r2SCAN+U run on Mg3MnO4 (Cmmm) finished: formation energy = -2.76 eV per atom
G0W0 with spin-orbit coupling run on NaBeAlTe3 (Cc) finished: computed band gap = 3.51 eV
r2SCAN+rVV10 run on WTeSe (Pnma) finished: net magnetic moment = 0.00 μB per atom
HSE06 run on CsAu (cesium auride) (Fm3̄m) finished: computed least direct gap = 2.37 eV, computed band gap with spin-orbit coupling = 2.33 eV [experiment: CsAu (CsCl type, Pm-3m): optical gap 2.6 eV (298 K)]
r2SCAN run on Na₂MoO₄ (sodium molybdate) (P1̄), (11̄0) surface finished: ionization potential = 7.09 eV
r2SCAN run on LaNi₇Pt₅₆ (Fm3̄m) finished: density = 19.66 g/cm³, energy above competing phases = 43 meV/atom, cohesive energy = 5.62 eV/atom, states at Fermi level = 1.22 per eV per atom
rev-vdW-DF2 run on YCI (P21/c) finished: density = 5.07 g/cm³, energy above competing phases = 41 meV/atom, states at Fermi level = 0.22 per eV per atom
HSE06 run on LaYO₃ (lanthanum yttrium oxide) (R3̄) finished: volume = 16.5 Å³ per atom
PBEsol ΔSCF, scaled to measurement run on CaY(BO₃)(CO₃) (P2/c) finished: estimated energy of Ce³⁺'s lowest 4f-5d absorption = 3.57 eV
r2SCAN run on K₄Cu₂Te₂S (C2/c), (110) surface finished: surface energy = 0.27 J/m²
r2SCAN run on Ho2Pt (I4/mcm) finished: formation energy = -0.96 eV per atom
HSE06 run on NaYSiO₄ (sodium yttrium orthosilicate) (Pnma) finished: volume = 13.1 Å³ per atom [experiment: NaYSiO4 (Pna21): volume 13.04 Å³/atom (diffraction)]
r2SCAN run on YbNi2As2 (P4/nmm) finished: computed band gap = 0.00 eV
r2SCAN run on V₂Pd (Fmmm), Hᵢ center finished: change of the cell's net moment with one H atom added = 0.01 μB
HSE06 run on LiLa₂CuO₂Se₂ (P4/nmm) finished: computed least direct gap = 2.73 eV, computed band gap with spin-orbit coupling = 2.63 eV
r2SCAN run on CaTa₂N₂ (R3̄m) finished: density = 10.65 g/cm³, energy above competing phases = -18 meV/atom, cohesive energy = 6.74 eV/atom, states at Fermi level = 0.17 per eV per atom
HSE06 run on SrMgHf2S6 (C2/m) finished: computed band gap = 2.57 eV
r2SCAN run on RhSn (P6/mmm) finished: formation energy = -0.47 eV per atom
r2SCAN run on CdSeS (P2₁3) finished: volume = 23.0 Å³ per atom
r2SCAN+rVV10 run on Hg₆SiSe₈ (P4̄2m) finished: net magnetic moment = 0.00 μB per atom
HSE06 run on LiAg₂₄Sr₇F₄₈ (Cmm2) finished: volume = 17.4 Å³ per atom
r2SCAN's harmonic phonons run on SrHf(BO₃)₂ (R3̄) finished: zero-point shift of the gap at a fixed lattice, with r2SCAN's phonons = -689 meV, shift of the gap at 300 K at a fixed lattice, with r2SCAN's phonons = -877 meV
r2SCAN run on Mn4PbGe (P4/nmm) finished: volume = 17.3 Å³ per atom
r2SCAN run on Ac2AgPO2 (P63/mmc) finished: computed least direct gap = 0.48 eV